PBEsol run on UCuSb₂ [P4/nmm, #129] finished: lattice parameter a = 4.294 Å, c-axis lattice parameter = 9.299 Å, D_calc = 10.56 g/cm³, avg. NN distance r_NN = 2.867 Å, shortest interatomic distance = 2.658 Å [measured: c = 9.64 Å]
r2SCAN run on Sc₄RhGa₃(110) surface [P4/mmm, #123], film 9.3 angstroms in thickness finished: surface energy = 1.33 J/m2
r2SCAN run on YIn3N4 [Pm-3m], C substituting for N (next to 6 In), 12.5% C finished: lattice parameter a = 4.751 Å, mean dopant–neighbour distance over the 6 closest atoms = 2.369 Å, relative change in volume per atom = 1.222 %
HSE06 run on HfSnSSe₃, neutral selenium monovacancy (site 2 of 3) in a sheet, 24 atoms per supercell finished: theoretical largest energy gap near the Fermi level = 1.467 eV, theoretical highest occupied to lowest unoccupied eigenvalue gap = 1.467 eV
HSE06 run on NiTe [R3m], Se substituting for Te, 1 in 15 finished: ΔE_sub = 0.01 eV
HSE12+SOC run on ZrAg₄, (001) slab, ~14 Å slab cut parallel to the {110} planes of the cubic parent structure finished: near-Fermi-level density of states (DOS, window half-width ≈ 0.2 eV) = 0.374 states/eV per atom
PET-OMat-S (machine-learned potential) run on Sr₄Mg₂Bi₃P [Cm, #8] finished: bulk modulus B_0 = 31 GPa
HISS run on Au₁₂Ge(001) surface [Im-3, #204], film 3.8 angstroms in thickness finished: theoretical bandgap energy = 0.00 eV
PBEsol run on GaBPSb [Cm, #8], tin at the antimony position (site 3 of 3), 1 out of 6 finished: near-Fermi-level density of states (DOS, window half-width ≈ 0.4 eV) = 0.102 states/eV per atom
r2SCAN run on Tl₂Cu₂HfSe₄ [C2/m, #12] finished: lattice parameter a = 14.38 Å, cell length b = 3.907 Å, c-axis lattice parameter = 7.969 Å
r2SCAN run on Hg₃STe₂ [C2, #5], iodine at the tellurium position, 1 out of 8 finished: lattice parameter a = 7.825 Å, cell length b = 4.614 Å, c-axis lattice parameter = 10.20 Å, mean dopant–neighbour distance over the 2 closest atoms = 3.022 Å, relative change in volume per atom = -0.754 %
LDA run on InGaAl₄As₆ [P3m1, #156], neutral aluminum-on-arsenic antisite defect (site 2 of 6), 48 atoms per supercell (remark: doubtful) finished: net spin magnetization integrated over the cell = 0.145 Bohr magnetons, largest on-site spin moment = 0.013 Bohr magnetons
MS-B86bl run on TiMo₂TaSi₄ [Pmm2, #25], neutral silicon monovacancy (next to 4 Mo, 6 Si, 1 Ta and 1 Ti), 32-atom simulation cell, with respect to the elemental phases (remark: doubtful: it includes the strain energy of another functional's geometry) finished: ΔE_f = 2.36 eV
N12 run on PbCd₃S₄(010) surface [Cm, #8], film 10.5 angstroms in thickness finished: electron affinity χ = 3.44 eV
r2SCAN run on La₃Au₈Al₃ [P-1, #2], neutral gold monovacancy (site 3 of 4), 28 atoms per supercell finished: near-Fermi-level density of states (DOS, window half-width ≈ 0.4 eV) = 0.522 states/eV per atom
r2SCAN run on NbW₄(110) surface [C2/m, #12], film 8.5 angstroms in thickness finished: near-Fermi-level density of states (DOS, window half-width ≈ 0.2 eV) = 0.745 states/eV per atom